Calculated properties

formula  symmetry  case  functional  result  experiment
T2-V5B2Si  -  +1% uniaxial strain along [001]  DFT-r2SCAN  calculated band gap 0.00 eV  -
Ni4HCl  P2/m  -  revPBE  density of states within about 0.2 eV of the Fermi level 1.170 states/eV per atom; spin polarisation near the Fermi level -75.31 %; largest spin moment on one atom 0.574 μB  -
MnCuTe2  P-3m1  on the lattice of MnFeTe2  RPBE  density of states within about 0.2 eV of the Fermi level 0.346 states/eV per atom; mean Fermi velocity 6.127 10⁵ m/s; spin polarisation near the Fermi level 72.72 %; largest spin moment on one atom 4.215 μB  -
KLaSn2Te6  P4/mmm  -  DFT-PBEsol  energy of formation -0.53 eV/atom  -
Ga2B2AsPSb2  Pm  -  PET-OMat-S+D3(BJ) (machine-learned potential)  lowest optical phonon at the zone centre (negative if imaginary) 49.89 cm⁻¹  -
CdMnTe2  Cm  +0.75% biaxial strain in the (001) plane  CHGNet 0.3.0 (machine-learned potential)  energy relative to the unstrained cell 0.418 meV/atom; mean in-plane stress, positive in tension 0.287 GPa  -
ordered Sc0.6Ga0.4N  I4/mmm  -2.4% biaxial strain in the (001) plane  DFT-PBE  mean in-plane stress, positive in tension -9.879 GPa  -
delafossite PdCoO2  R-3m  at 3 GPa  DFT-PBE  lattice constant a 2.844 Å; lattice constant c 17.79 Å; density 7.893 g/cm³; mean distance to the nearest neighbour 1.928 Å; shortest distance from O to its first shell of neighbours 1.903 Å; longest distance from O to its first shell of neighbours 2.001 Å  PdCoO2 (3R delafossite, R-3m) at ambient pressure: a = 2.83, c = 17.73 Å (300 K)
silicon carbide  R3m  -  DFT-r2SCAN  density of states within about 0.2 eV of the Fermi level 0.145 states/eV per atom  -
4H-ZnS  P63mc  +2.4% biaxial strain in the (0001) plane  SevenNet-0 (machine-learned potential)  volume 20.9 Å³/atom  unstrained ZnS (4-layer polytype, P63mc): volume = 19.81 Å³/atom (diffraction)
HgB2CSn  Pmn21  on the lattice of HgB2CGe  DFT-PBEsol  mean distance to the nearest neighbour 1.950 Å; mean distance from the Sn site to its 4 nearest neighbours 2.394 Å  -
ordered InP0.5Sb0.5  P3m1  -1% biaxial strain in the (0001) plane  DFT (LDA)  lattice constant a 4.287 Å; lattice constant c 7.202 Å; density 5.541 g/cm³; mean distance to the nearest neighbour 2.591 Å; shortest distance from Sb to its first shell of neighbours 2.718 Å; longest distance from Sb to its first shell of neighbours 2.793 Å  -
CaZnO2  P-6m2  -  DFT-PBEsol  lowest optical phonon at the zone centre (negative if imaginary) -131.3 cm⁻¹  -
CrBr3  R-3  -0.5% uniaxial strain along [1-100]  WC  net moment 0.75 μB/atom  unstrained CrBr3 (R-3): saturation moment per atom = 0.7725 μB (SQUID magnetometry)
ferric titanate  Cmc2_1  -1.5% uniaxial strain along [100]  DFT-PBE  calculated band gap 0.42 eV  unstrained Fe2TiO5 (Cmcm): band gap = 2.1 eV
BiAlO3  R3m  -  SevenNet-0 (machine-learned potential)  volume 11.5 Å³/atom  -